Calculations on SnInTa$_4$C$_2$ [P$\bar{6}$m2] with PBEsol (remark: without LO-TO splitting) yield a highest zone-center phonon frequency of 678 cm-1.
With r2SCAN+D3(BJ), we obtain for Al$_3$GaP$_2$Sb$_2$ [Amm2] a hole mass (harmonic mean over directions) of 0.238 m_e.
Calculations on Pd6AlSb [Cmmm] with r2SCAN yield a density of 10.65 g/cm³, a mean distance to the nearest neighbour of 2.754 Å, a lattice constant a of 5.581 Å, a lattice constant b of 16.72 Å and a lattice constant c of 7.891 Å.
With r2SCAN, we obtain for TaMg$_2$N$_3$ [Cmce] a mean electron effective mass of 0.42 m_e.
Calculations on Pt$_9$ScMg$_2$ [R$\bar{3}$m] with MACE-MPA-0 (machine-learned potential) yield a formation energy of -0.52 eV/atom.
With LDA, we obtain for XeF$_2$ [Fm$\bar{3}$m] (remark: doubtful: it includes the strain energy of another functional's geometry) an energy relative to the I4/mmm structure of 705.5 meV/atom.
With PBEsol+U, we obtain for OsMnBaO$_6$ [P312] ((0001)-plane biaxial strain: -4.5%) a largest spin moment on one atom of 2.950 μB.
With HISS, we obtain for GaIn3AlN5 [R3m] a theoretical band gap of 1.87 eV.
With HSE06, we obtain for Y$_2$La$_4$Ge$_3$Se$_3$ [P$\bar{1}$] (remark: doubtful: it includes the strain energy of another functional's geometry) a formation energy of -1.61 eV/atom.
With PBEsol+SOC, we obtain for Au$_2$USi$_2$ [I4/mmm] a density of states within about 0.4 eV of the Fermi level of 1.292 states/eV per atom, a largest spin moment on one atom of 1.970 μB and a largest orbital moment on one atom, in size of 2.639 μB. As measured, it has an ordered moment of 0.9 μB (for U, give or take 0.1, in an up-up-down pattern of equal moments, at 2 K, by neutron diffraction and magnetisation, on a single crystal).
With PBEsol, we obtain for MgGe$_2$O$_5$ [P$\bar{1}$] (remark: without LO-TO splitting) a highest zone-center phonon frequency of 819 cm-1.
Calculations on CdIn2GeSb4 [I-42m, No. 121] with MACE-MPA-0 (machine-learned potential) yield a bulk modulus of 42 GPa.
Calculations on SnZnO$_3$ [Amm2] with r2SCAN (remark: doubtful) yield a hole mass (harmonic mean over directions) of 1.490 m_e.
Calculations on CuRh$_4$Mo [I422] with PET-OMat-S (machine-learned potential) yield a lowest optical phonon at the zone centre (negative if imaginary) of 36.30 cm⁻¹.
With HSE06, we obtain for CdZnMg$_2$O$_4$ [P1] (Cm-ordered) (remark: doubtful: it includes the strain energy of another functional's geometry) an energy relative to the C2/m order of 4.280 meV/atom.
Calculations on Al$_8$P$_7$As [Fmm2] with PBEsol yield a volume of 20.8 Å³/atom.